HfSn2GeO8 (#35) by DFT (LDA) -> harmonic average of the effective mass of holes over crystal directions 1.538 m0
TiTaNi4 (#216) by MACE-MPA-0 (machine-learned potential) -> bulk modulus 205 GPa
ZrCu (#221) by r²SCAN+rVV10 -> c44 42.62 GPa, polycrystalline Poisson's ratio ν (Hill average) 0.399, longitudinal sound velocity vl (polycrystalline) 4.725 km s⁻¹, transverse elastic wave velocity in the polycrystal 1.936 km s⁻¹, Debye temperature from elastic constants 253.4 K [experiment: ZrCu (amorphous): Poisson's ratio = 0.36 (293 K), transverse speed of sound = 1.98 km/s (ultrasonic velocity), Debye temperature = 231 K]
TaW2ReSe8 (#25), under uniaxial strain of -0.8% in the [001] direction by PBE+D3(BJ) -> magnetic moment per atom 0.02 μB per atom
lithium bismuthate (#148) by DFT-PBEsol -> average volume per atom 12.4 Å3/atom
K2RuCl3Br3 (#160) by DFT-PBEsol -> magnetic moment per atom 0.22 μB per atom
rock-salt sodium fluoride (#225), at p = 9 GPa by DFT-HSE06 -> theoretical lowest direct band-gap energy E_dir 9.476 eV [experiment: NaF (Fm-3m) at ambient pressure: band gap = 11.5 eV]
bronze-phase titanium dioxide, under biaxial strain of +2.4% in the (010) plane, other dimensions fixed by GLLB-SC -> theoretical energy band gap 4.89 eV [experiment: TiO2 (TiO2 (B), C2/m): band gap = 3.0 eV (n-type)]
MoSTe (#164), under biaxial strain of +3% in the (0001) plane, other dimensions fixed by PET-OMAD-S+D3(BJ) (machine-learned potential) -> energy relative to the unstrained structure 24.21 meV/atom, mean in-plane stress (negative in compression) 6.393 GPa
TePBr (#187) by r²SCAN+rVV10 -> density of states within about 0.2 eV of the Fermi energy 0.574 states/eV per atom
Zn2InAlO5 (#194), biaxially strained by -1% in the (0001) plane by DFT-r2SCAN -> low-frequency dielectric constant 9.3
Ba2LaSbO6 (#148), under biaxial strain of +2% in the (0001) plane, other dimensions fixed by DFT-PBE (remark: doubtful) -> harmonic average of the effective mass of holes over crystal directions 5.750 m0
Mg3SeTe2 (P3m1) by HSE06@PBE -> theoretical lowest direct band-gap energy E_dir 2.668 eV
Mn2Ta2O7 (#227), NSP calculation by DFT-r2SCAN (remark: doubtful: it includes the strain energy of another functional's geometry) -> energy relative to the FM-initialized state 4149 meV per Mn atom
MoPb2 (P6222) by DFT (LDA) -> bulk modulus 113 GPa
Ni3Au (Pm-3m) by DFT-r2SCAN -> average volume per atom 12.4 Å3/atom
wurtzite MgO (P63mc), +2.4% uniaxial strain along [0001], other dimensions held by rigid-ion Morse (force field) (remark: without LO-TO splitting) -> highest phonon wavenumber at q = 0 (without LO–TO splitting) 601 cm^-1 [experiment: unstrained MgO (rocksalt, Fm-3m): highest zone-centre phonon = 396 cm⁻¹ (single crystal, 300 K, infrared spectroscopic ellipsometry)]
rutile SnO2 (P42/mnm), +2% uniaxial strain along [100] by DFT-PBEsol -> theoretical lowest direct band-gap energy E_dir 0.865 eV [experiment: SnO2 (P42/mnm): band gap = 3.5 eV (n-type electrode)]
YSc2In2N5 (#166), biaxially strained by -1% in the (11-20) plane by DFT-PBEsol (remark: doubtful) -> average electron effective mass 0.57 m0
zirconium germanate (#59) by DFT (LDA) -> average volume per atom 10.2 Å3/atom [experiment: ZrGeO4 (I41/a): volume = 10.41 Å³/atom (diffraction)]
CsCl-type AlRu by DFT-r2SCAN -> average volume per atom 13.3 Å3/atom [experiment: volume = 13.39 Å³/atom (diffraction)]
zirconium diarsenide (#62), biaxially strained by +1.5% in the (100) plane by DFT-PBEsol -> density of states within about 0.4 eV of the Fermi energy 0.207 states/eV per atom
lanthanum yttrium oxide (#156), under uniaxial strain of +1.5% in the [0001] direction by DFT-PBEsol (remark: doubtful) -> first-shell La bond distance (max.) 2.594 angstrom
Ti4Se4TeS3, ultrathin sheet by DFT-PBEsol -> average nearest-neighbor distance ⟨dNN⟩ 2.468 angstrom, thickness excluding van der Waals radii 3.444 angstrom, a-axis length 6.895 angstrom, ⟨d⟩ from the Ti site to its 6 NNs 2.511 angstrom